| compound | symmetry | case | functional | remark | magnetic moment [μB per atom] | expt. |
|---|---|---|---|---|---|---|
| ZnFeCr3AlSe8 | R3m, no. 160 | - | vdW-DF2 | not the ground state | 0.92 | - |
| Co2CrGaO6 | R3, no. 146 | -1.6% biaxial strain in the (0001) plane | vdW-DF-C09 | - | 0.30 | - |
| orthorhombic CaVO3 | Pnma, no. 62 | at 8 GPa | SOGGA | - | 0.05 | - |
| AgNiI4 | C2 | +4.5% shear strain between [010] and [100] | GAM | - | 0.00 | - |
| LiNi5 | P-62m, no. 189 | - | PBEsol+SOC | - | 0.42 | - |
| ordered Fe3Ga0.5Al0.5 | P4/mmm, no. 123 | - | DFT (r2SCAN) | - | 1.81 | - |
| TiFe2Ge | Fm-3m, no. 225 | on the lattice of HfFe2Ge | r2SCAN+SOC | doubtful: the run may have ended in a false, metastable or unconverged electronic or spin state | 0.80 | - |
| TaRuCoGa | F-43m, no. 216 | - | DFT (LDA) | - | 0.18 | - |
| MnGaAl3 | Imma, no. 74 | +1.5% biaxial strain in the (001) plane | DFT-PBEsol | - | 0.12 | - |
| GdGa2 | P6/mmm, no. 191 | - | DFT-PBEsol | - | 2.38 | - |
| Ni2Mn | P-3m1, no. 164 | - | hybrid DFT (HSE06) | not the ground state | 1.81 | - |
| Mo3Mn5 | P4/mmm | - | DFT-PBEsol | - | 0.64 | - |
| VCrFe4Pt18 | I4/mmm, no. 139 | - | DFT-PBEsol | not the ground state | 0.89 | - |
| MnNi7 | Cmmm, no. 65 | on the lattice of MnPd7 | DFT (r2SCAN) | - | 1.18 | - |
| Ba2RuPbS6 | P4/mmm, no. 123 | - | hybrid DFT (HSE06) | - | 0.31 | - |
| GeMnSe4 | C2/m, no. 12 | - | r2SCAN+rVV10 | - | 0.47 | - |
| BaSrCaFeO6 | I-4m2, no. 119 | - | hybrid DFT (HSE06) | - | 0.40 | - |
| Sc3CoPt2 | P4/mmm, no. 123 | +1.5% biaxial strain in the (001) plane, other dimensions held | DFT (LDA) | doubtful | 0.03 | - |
| C2CuN2Se2 | C2/m | - | HSE03 | - | 0.14 | - |
| KRuO3 | P21/c | +1% biaxial strain in the (001) plane, other dimensions held | DFT (r2SCAN) | doubtful: two programs disagree under PBEsol | 0.20 | - |
| FePtCuNi2 | Pm, no. 6 | Pm order with 47% unlike pairs | DFT (r2SCAN) | - | 0.90 | - |
| Mg2MnIBr5 | Cm | spins alternating (001) planes | vdW-DF2 | - | 0.00 | - |
| Rb2CuNiCl6 | P-3m1 | - | DFT (r2SCAN) | doubtful | 0.30 | - |
| MnCo3 | P6_3/mmc, no. 194 | on the lattice of WCo3 | hybrid DFT (HSE06) | - | 2.48 | unstrained Co0.75Mn0.25 (alloy, Fm-3m): saturation moment per atom = 0.5 μB (magnetisation) |